Computed values

monoclinic Ge3SiO8 (P2/m) | r2SCAN | lattice parameter along the a axis: 4.354 angstrom | cell parameter along the b axis: 2.827 angstrom | c: 8.726 angstrom | density: 5.783 g/cm^3 | mean nearest-neighbor separation: 1.835 angstrom | interaxial angle β in the conventional cell: 90.36 degrees
orthorhombic Cd5S4Se (Imm2) | PET-OMat-S (machine-learned potential) | heat of formation: -0.6 eV/atom
rhombohedral SrNiAuCd (R3m), (11-20) biaxial strain, ε∥ = +4.5%, ε⊥ = 0 | r2SCAN+SOC | density of states within about 0.2 eV of the Fermi energy: 0.487 states/eV per atom | average band velocity magnitude at EF: 5.207 10⁵ m/s
rhombohedral Mg2NiAg3 (R-3m) | PBEsol | computed Eg: 0.0 eV
monoclinic KSbO2 (C2/c) | PET-OMAD-S (machine-learned potential) | volume: 18 Å³ per atom
monoclinic Ti2TaC2 (C2/c) | PBEsol | K0: 204 GPa
cubic ScPtPdIn (F-43m), (111)-plane biaxial strain: -3.6% | HSE06 (remark: without LO-TO splitting) | ω_max(Γ): 246 cm-1
rhombohedral FeRh2In (R-3m), (0001)-plane biaxial strain: -1% | r2SCAN (remark: not the ground state) | net magnetic moment μ: 0.0 μB per atom
wurtzite GaP (P6_3mc), (10-10)-plane biaxial strain: +0.75% | LDA | volume: 20 Å³ per atom [lab value: unstrained GaP (F-43m): volume 20.24 Å³/atom (diffraction)]
MgZn3Se2Te2 (P3m1) | GW (G₀W₀@r2SCAN) | computed lowest direct band-gap energy E_dir: 2.025 eV
21R-SiC (R3m), +3.6% uniaxial strain along [1-100] | r2SCAN | volume: 11 Å³ per atom [lab value: unstrained SiC (P3m1): volume 10.34 Å³/atom (diffraction)]
monoclinic Ca2Sn3O8 (C2/m) | DD-r2SCANH | computed Eg: 5.8 eV
cubic Mo3W (Fm-3m) | r2SCAN | density: 12.47 g/cm^3 | mean nearest-neighbor separation: 2.733 angstrom | lattice parameter along the a axis: 6.311 angstrom | mean distance d_avg of the 8 nearest atoms from the Mo site: 2.733 angstrom
orthorhombic InAsS3 (Cmc2_1) | rVV10 | electron effective mass: 0.28 m0
tetragonal Y2ScInO (P4/mmm) | MACE-MPA-0 (machine-learned potential) | lowest optical phonon frequency at Γ (imaginary shown as negative): 101.8 cm-1
tetragonal NaLiCdTiO4 (I-4) | HSE06 | computed lowest direct band-gap energy E_dir: 5.283 eV